Computed values

crystal; space group; case; method; remark; result; observed
TaNbP4; P-1; -; M06-SX; -; calculated Eg 0.0 eV; -
Zr2MoSi6; C222; -; PET-OMat-S (machine-learned potential); -; volume 16 Å³/atom; -
Sc6As3PS2; P-1; N substituting for S, 1 in 6; DFT (r2SCAN); -; "unit cell dimension a 3.770 Å; b lattice parameter 7.533 Å; lattice constant c 8.427 Å; doped-site bond distance d_avg, averaged over the 6 nearest neighbours 2.421 Å; change in average atomic volume -2.018 %"; -
rhombohedral CoPd2Pt; R3m; -; DFT (PBEsol); -; volume 14 Å³/atom; -
Y5InTe4; -; (001) surface slab, around 9 Å in thickness, indices relative to the ordered structure's axes; DFT (r2SCAN); -; electronic DOS in a window of about ±0.2 eV centered on the Fermi energy 0.375 states/eV per atom; -
tetragonal Pt3Ni; I4/mmm; -; PET-OMat-S (machine-learned potential); -; volume 15 Å³/atom; -
rhombohedral Pb2Cd2SnS5; R-3m; N_S defect (next to 3 Cd and 3 Pb), 1 out of 20; DFT (LDA); -; calculated energy gap between occupied and unoccupied states 0.000 eV; -
Ta5Mo2; C2/m; (001) surface, 14.3 Å film; EAM (force field); -; surface energy per unit area 2.6 J m-2; -
orthorhombic chromium diarsenide (110) surface; Cmc21; 8.8-Å-thick slab; rMS-RPBEl; -; calculated Eg 0.0 eV; -
YRu2GeSi; I4mm; -; r2SCAN+rVV10; -; calculated Eg 0.0 eV; -
Hf3CuGa3; C2/m; Ta substituting for Hf (9-fold site), 16.7% Ta; DFT (r2SCAN); -; "unit cell dimension a 9.975 Å; b lattice parameter 3.900 Å; lattice constant c 12.98 Å; doped-site bond distance d_avg, averaged over the 9 nearest neighbours 2.821 Å; change in average atomic volume -1.942 %"; -
tetragonal MgLa14Bi; P4/mmm; V_La^0 defect (site 5 of 5), periodic cell with 32 atoms; DFT (PBEsol); -; electronic DOS in a window of about ±0.4 eV centered on the Fermi energy 1.388 states/eV per atom; -
wurtz-stannite MgCu2SiSe4; -; Au_Si defect, 1 out of 4; r2SCAN+SOC; doubtful: it includes the strain energy of another functional's geometry; substitutional energy 2.5 eV; -
CaAuAs; P63mc; (11-20) surface, 11.0 Å film; TM; -; electron affinity (EA) 3.4 eV; -
monoclinic zirconia; C2/m; -; PET-MAD-S 1.6 (machine-learned potential); -; volume 15 Å³/atom; ZrO2 (P21/c): volume 11.70 Å³/atom (diffraction)
rhombohedral Cd4HgZnTe6; R3; Te_Cd^0 defect (site 1 of 2), periodic cell with 24 atoms; DFT (PBEsol); -; "calculated largest energy gap near the Fermi level 0.235 eV; calculated energy gap between occupied and unoccupied states 0.235 eV"; -
HfRuSb; F-43m; (110) surface, 13.2 Å film; r2SCAN+SOC; -; electronic DOS in a window of about ±0.2 eV centered on the Fermi energy 0.894 states/eV per atom; -
tetragonal PtPd2Al (101) surface; I4/mcm; 6.7-Å-thick slab; mBEEF; doubtful: it includes the strain energy of another functional's geometry; surface energy per unit area 1.6 J m-2; -
tetragonal Mg3RhAg2; P4/mmm; Mn_Mg defect (13-fold site), 1 out of 12; PET-OMat-S (machine-learned potential); -; substitutional energy 0.8 eV; -
trigonal TiWP2; P-3m1; -; DFT (PBEsol); -; electronic DOS in a window of about ±0.4 eV centered on the Fermi energy 0.441 states/eV per atom; -
paraguanajuatite (bismuth selenide); -; Sc_Bi defect, 1 out of 14; DFT (LDA); doubtful: it includes the strain energy of another functional's geometry; substitutional energy -3.1 eV; -
Ba4SrAu5; P4/mmm; -; DFT (PBEsol); -; lowest zone-centre optic mode frequency (negative when imaginary) 22.57 cm^-1; -
monoclinic ordered Mg0.125Cd0.875Se0.375Te0.625; Cm; As_Se defect (site 1 of 2), 1 out of 6; DFT (r2SCAN); -; "unit cell dimension a 14.83 Å; b lattice parameter 8.920 Å; lattice constant c 7.823 Å; doped-site bond distance d_avg, averaged over the 4 nearest neighbours 2.602 Å; change in average atomic volume -0.285 %"; -
cubic NbNi5; F-43m; vanadium atom occupying a niobium lattice site, 1 out of 4; SG4; -; electronic DOS in a window of about ±0.4 eV centered on the Fermi energy 1.019 states/eV per atom; -
orthorhombic Rb2Co2NiS4; Fmmm; Ni_Co^0 defect, relative to the pure elements, supercell of 36 atoms; DFT (PBEsol); -; defect formation enthalpy ΔHf -0.2 eV; -
monoclinic ordered KTa0.5Nb0.5O3; Cm; Zr_Nb defect, 1 out of 4; hybrid DFT (HSE06); doubtful; net spin magnetic moment per cell 1 μ_B; -
chalcopyrite CuBSe2; I-42d; Bi_Se defect, 12.5% Bi-doped; DFT (r2SCAN); -; "unit cell dimension a 5.371 Å; lattice constant c 9.828 Å; doped-site bond distance d_avg, averaged over the 2 nearest neighbours 2.334 Å; change in average atomic volume 4.803 %"; -
Ti3Re8Al; P3m1; -; DFT (PBEsol); -; electronic DOS in a window of about ±0.4 eV centered on the Fermi energy 0.815 states/eV per atom; -
triclinic ordered SbTeSe0.25S0.75; P1; -; DFT (PBEsol); -; "Voigt–Reuss–Hill shear modulus 11.95 GPa; Young's modulus E in the Hill approximation 30.52 GPa; highest Gamma-point phonon wavenumber of the calculated cell 311.8 cm^-1; enthalpy of mixing ΔH_mix from the C2/m end members SbTeSe and SbTeS 1.823 meV/atom; νH 0.278; isotropic aggregate VP 2.601 km s⁻¹"; -
cinnabar-phase cadmium telluride; -; Ni_Cd defect, 1 out of 12; DFT (r2SCAN); -; substitutional energy 1.5 eV; -
double perovskite LiLa2SbO6; -; -; hybrid DFT (HSE06); -; "calculated largest energy gap near the Fermi level 5.989 eV; calculated energy gap between occupied and unoccupied states 5.989 eV"; -
D019 MoCo3; P63/mmc; Au_Mo defect, 1 out of 6; r2SCAN+rVV10; -; "electronic DOS in a window of about ±0.4 eV centered on the Fermi energy 0.865 states/eV per atom; spin polarisation near the Fermi level -24.07 %; net spin magnetic moment per cell 16.48 μ_B; highest spin moment of any atom 1.350 μ_B"; -